Computed values

* defect chalcopyrite CdGa2Se4: HSE06 hybrid DFT theoretical direct gap Eg^dir 2.40 eV, theoretical band-gap energy (incl. SOC) 2.25 eV; vs expt.: smallest direct gap 2.43 eV (direct, optical absorption), band gap 2.43 eV
* Hf3SnO8 (space group P1): HSE06 hybrid DFT theoretical E_gap 5.3 eV